Calculations on cubic GaN (-2.4% biaxial strain in the (001) plane) with CHGNet 0.3.0 (machine-learned potential) yield a volume of 11.5 Å³ per atom. Experimentally, unstrained GaN (P63mc) has a volume of 11.52 Å³/atom (diffraction).
With SevenNet-l3i5 (machine-learned potential), we obtain for B1 Na1 O2 (P2_1/c) a lowest optical phonon at the zone centre (negative if imaginary) of 25.64 cm⁻¹.
With MACE-MPA-0 (machine-learned potential), we obtain for MgZnO2 (P-4m2) (+2.4% biaxial strain in the (001) plane) a volume of 12.3 Å³ per atom.
Calculations on Cd1 O3 Sn1 (R32) (+1.6% biaxial strain in the (11-20) plane) with CHGNet 0.3.0 (machine-learned potential) yield a volume of 13.7 Å³ per atom.
With Stillinger-Weber (force field), we obtain for Cd1 Hg2 Te4 Zn1 (Pmm2) (+2.4% uniaxial strain along [001]) a volume of 32.6 Å³ per atom.
With LDA, we obtain for wurtzite LiF a volume of 9.2 Å³ per atom. Experimentally, LiF (Fm-3m) has a volume of 8.17 Å³/atom (diffraction).
Calculations on Bi1 S6 Sb3 (R3m) with r2SCAN+rVV10 yield a theoretical smallest direct gap of 0.424 eV.
With MACE-MPA-0 (machine-learned potential), we obtain for MgRuO3 (C2/c) an energy relative to the R-3 structure of 24.37 meV/atom.
Calculations on C2 Ge1 Si1 (P-6m2) (-2.25% biaxial strain in the (10-10) plane) with vdW-DF-C09 yield a lowest optical phonon at the zone centre (negative if imaginary) of 18.30 cm⁻¹.
With GFN1-xTB (tight binding), we obtain for hcp Pd (+6.75% shear strain between [1-100] and [0001]) (remark: without LO-TO splitting) a highest zone-center phonon of 185 cm⁻¹.
With r2SCAN, we obtain for Al4 As1 Ga1 P4 (R3m) (at 8 GPa) a lattice constant a of 3.798 Å, a lattice constant c of 46.52 Å, a density of 3.228 g/cm³, a mean distance to the nearest neighbour of 2.316 Å, a shortest distance from P to its first shell of neighbours of 2.308 Å and a longest distance from P to its first shell of neighbours of 2.319 Å.
With PBEsol, we obtain for Co1 In2 Li3 O6 (C2/m) (remark: doubtful) an electron effective mass of 2.05 electron masses.
Calculations on PdTiGe (P4/nmm) with PBEsol (remark: doubtful: it includes the strain energy of another functional's geometry) yield a formation energy of -0.47 eV per atom.
With mBJ, we obtain for As1 Ga2 P1 (Pmn2_1) (-1% biaxial strain in the (001) plane) a hole mass (harmonic mean over directions) of 0.253 m_e.
Calculations on Cd2SeTe (P3m1) with bond-order (force field) yield a volume of 30.7 Å³ per atom.
With PW91, we obtain for Mg3 O8 Zn5 (Pm) (+2% uniaxial strain along [001]) a hole mass (harmonic mean over directions) of 0.746 m_e.
Calculations on Ti1 W1 (Pm-3m) (-0.5% biaxial strain in the (001) plane) with PET-OMAD-S (machine-learned potential) (remark: without LO-TO splitting) yield a highest zone-center phonon of 267 cm⁻¹.
With SCAN, we obtain for Pb3Cd3S2Se4 (P4mm) (remark: doubtful: it includes the strain energy of another functional's geometry) a formation energy of -0.55 eV per atom.
With TPSS, we obtain for Hf2 Mo3 N6 W1 (P3m1) (at 6 GPa) a density of states within about 0.4 eV of the Fermi level of 0.348 states/eV per atom.
With RPBE, we obtain for rock-salt RbCl (Fm-3m) a volume of 41.3 Å³ per atom. In experiments on it, the volume is 35.63 Å³/atom (diffraction).
With PET-OMat-S+D3(BJ) (machine-learned potential), we obtain for Cd2 Mg1 O6 Zn3 (Cm) (at 15 GPa) a volume of 12.1 Å³ per atom.
Calculations on Al5 As1 P4 (R3m) with BLYP yield a hole mass (harmonic mean over directions) of 0.383 m_e.
Calculations on Cl4 Ni1 Pb1 (C2/m) (-3% biaxial strain in the (100) plane) with rev-vdW-DF2 yield a magnetic moment of 0.33 μB per atom.
With rev-vdW-DF2, we obtain for pyrite-type RuS2 (at 9 GPa) a lowest optical phonon at the zone centre (negative if imaginary) of 183.7 cm⁻¹.